Calculated properties

Compound & Symmetry & System & Theory & Remark & Result & lab value \\
\hline
Re-Pt-Be compound RePtBe$_4$ & F$\bar{4}$3m & - & DFT-r2SCAN & - & E$_f$ -0.23 eV atom⁻¹ & - \\
Ni$_2$O$_3$ (nickel oxide) & R$\bar{3}$c & - & DFT-r2SCAN & - & ρ 6.17 g/cm^3; cohesion energy 4.63 eV atom⁻¹; density of states at the Fermi level 0.32 per eV per atom & Ni2O3 (phase not stated): density = 4.83 g/cm³ \\
MgHfSb$_2$O$_8$ & Cmmm & - & DFT-r2SCAN & - & bulk modulus B 187 GPa & - \\
La$_2$SnO$_5$ (lanthanum tin oxide) & Pnma & - & DFT-r2SCAN & - & bulk modulus B 124 GPa & - \\
Er$_2$GaSi (erbium gallium silicide) & Pmc2$_1$ & - & r2SCAN+rVV10 & 4f moments left out & net spin moment 0.04 Bohr magnetons per atom & - \\
Pd5CuCd3 & I4mm & - & DFT-r2SCAN & - & net spin moment 0.00 Bohr magnetons per atom & - \\
MnSiN$_2$ & P4$_1$2$_1$2 & - & DFT-r2SCAN & - & V/N 11.0 Å³/atom & MnSiN2 (Pna21): volume = 10.89 Å³/atom (diffraction) \\
InAlSb2 & R3m & temperature: 600, bands: hse06, carriers: holes, doping: 19 & AMSET without the carriers' screening of phonons (r2SCAN's bands fitted to HSE06's, with spin-orbit coupling) & - & hole mobility at 600 K (AMSET) 190 cm²/Vs; AMSET-calculated p-type mobility at 600 K along the axis with the second-highest mobility 250 cm²/Vs; ratio of POP to total scattering rate for holes in the pristine crystal at T = 600 K 84 %; Fröhlich scattering rate for holes in the pristine material at 600 K 23.9 per ps; hole drift mobility μ computed using AMSET at a carrier density of 10¹⁹ cm⁻³ and 600 K 107 cm²/Vs; σ (p = 10¹⁹ cm⁻³, 600 K, AMSET) 171 S/cm & - \\
Rb$_4$Hf$_4$Ge$_3$O$_{16}$ & Pba2 & - & r2SCANh & - & static dielectric constant 8.5 & - \\
Sc$_2$WO$_6$ (scandium tungsten oxide) & P2$_1$/c & - & r2SCANh & - & computed minimum direct energy gap 4.34 eV; ρ 6.28 g/cm^3 & - \\
V$_2$CH & R$\bar{3}$m & - & DFT-r2SCAN & - & net spin moment 0.00 Bohr magnetons per atom & - \\
Li$_3$AgNb$_4$O$_{12}$ (lithium silver niobium oxide) & Im$\bar{3}$ & - & DFT-HSE06 & - & computed minimum direct energy gap 3.33 eV; computed E$_g$^SOC 3.22 eV; ρ 5.32 g/cm^3; energy above the lowest-energy combination of other phases 44 meV per atom & - \\
Ta-Ga-Sn compound Ta$_5$GaSn$_2$ & I4/mcm & - & DFT-r2SCAN & - & E$_f$ -0.13 eV atom⁻¹ & - \\
Zr2Ru4SnGe & P4/mmm & temperature: 300 & r2SCAN+rVV10 & - & 4ph scattering rate Γ$_{4ph}$ normalised by the total rate for heat-carrying modes at room temperature (BTE with r2SCAN force constants) 10.1 %; r2SCAN BTE mean free path Λ$_{50}$ at 50% thermal conductivity accumulation at room temperature 27.2 nm; relative increase in κ$_{ph}$ at room temperature with all elements monoisotopic (r²SCAN including dispersion forces) 21.6 % & - \\
SrAlGeO3(BO3) & P-3 & - & PBE0 & - & computed minimum direct energy gap 6.49 eV; ρ 4.27 g/cm^3; energy above the lowest-energy combination of other phases 37 meV per atom & - \\
Hf$_2$(CN$_2$)N$_2$ & P$\bar{3}$m1 & - & DFT-r2SCAN & - & V/N 12.3 Å³/atom & - \\
Rb$_3$Ca$_2$W$_2$O$_8$(AsO$_4$) & C2/c & temperature: 300 & DFT-HSE06 & - & c-axis lattice thermal conductivity at room temperature from the Boltzmann transport equation with HSE06 0.88 W/m·K & - \\
NaAl(CN2)2 & Pnnm & - & B3LYP & - & ε$_∞$ 3.18; frequency of the lowest-lying optic mode at the zone centre 77 cm-1; ω$_{max}$(Γ) with LO–TO splitting 2305 cm-1 & - \\
MgTi$_4$N$_4$ (magnesium titanium nitride) & I4/mmm & spin-orbit: if heavy & DFT-r2SCAN & - & r2SCAN resistivity of a square wire of width 8 nm at room temperature, including any spin-orbit correction 26.6 uOhm cm & - \\
MgAl$_2$O$_4$ spinel & Fd$\bar{3}$m & - & DFT-r2SCAN & - & V/N 9.4 Å³/atom & volume = 9.42 Å³/atom (diffraction) \\
alpha-Pb$_3$O$_2$(SO$_4$) & - & - & DFT-r2SCAN & - & V/N 16.6 Å³/atom & volume = 16.23 Å³/atom (diffraction) \\
ScAlSe3 & R3m & - & TASK & - & computed VBM–CBM gap 2.34 eV & - \\
NiPtO$_3$ (nickel platinum oxide) & R3c & (0001) facet & r2SCAN+U & may be polar & surface energy γ 1.77 J/m² & - \\
Ag$_2$WSe$_4$ (silver tungsten selenide) & I$\bar{4}$2m & (001) facet & r2SCAN+rVV10 & - & ionization potential (IP) 5.38 eV & - \\
MgGeN$_2$ & I$\bar{4}$2d & - & Slack's formula on r2SCAN's elastic constants & - & lattice thermal conductivity estimated with the Slack equation at room temperature 18.4 W/m·K & - \\
Zr$_2$MoN$_2$ (zirconium molybdenum nitride) & P4/nmm & (001) facet & DFT-PBEsol & - & surface energy γ 1.47 J/m² & - \\
SiO$_2$ & Pna2$_1$ & - & DFT-r2SCAN & - & maximum thickness-extensional electromechanical coupling k_t² 1.8 %; d$_{33}$,max 2.8 pC/N; maximum longitudinal piezoelectric stress coefficient 0.21 C m⁻²; max. clamped-film piezoelectric constant e31,f 0.14 C m⁻²; maximum longitudinal piezoelectric voltage coefficient 80.0 mV m/N; maximum piezoelectric energy-harvesting FOM (e$_{31}$,f)²/(ε_0ε_r) 0.6 GPa & - \\
TiNb$_2$C$_3$ (titanium niobium carbide) & Immm & (001) facet & DFT-r2SCAN & - & WF 3.62 eV & - \\
CsCl-type TiFe & - & wavelength: 633, thickness: 10 & DFT-r2SCAN & - & b* color value (+ yellow, − blue) -1; chroma C* 1; flat-surface absorptance averaged over the solar spectrum 44 %; daylight transmittance at a film thickness of 10 nm 10 %; hyperbolic window width ΔE 0.00 eV; reflectivity difference ΔR between polarisations at λ = 633 nm 0 points & - \\
Sc2SeS2 & Immm & - & DFT-HSE06 & - & V/N 22.8 Å³/atom & - \\
PoSe$_3$(010) slab & Cmcm & - & r2SCAN+rVV10 & - & surface energy γ 0.20 J/m² & - \\
low-temperature 2H-BaMnO$_3$ & - & temperature: 300 & Boltzmann equation in r2SCAN & - & mean fractional phonon linewidth ⟨Γ/ω⟩ at room temperature from r²SCAN 2.4 %; relative coherence contribution to the lattice thermal conductivity at room temperature (BTE, r2SCAN) 6.26 % & - \\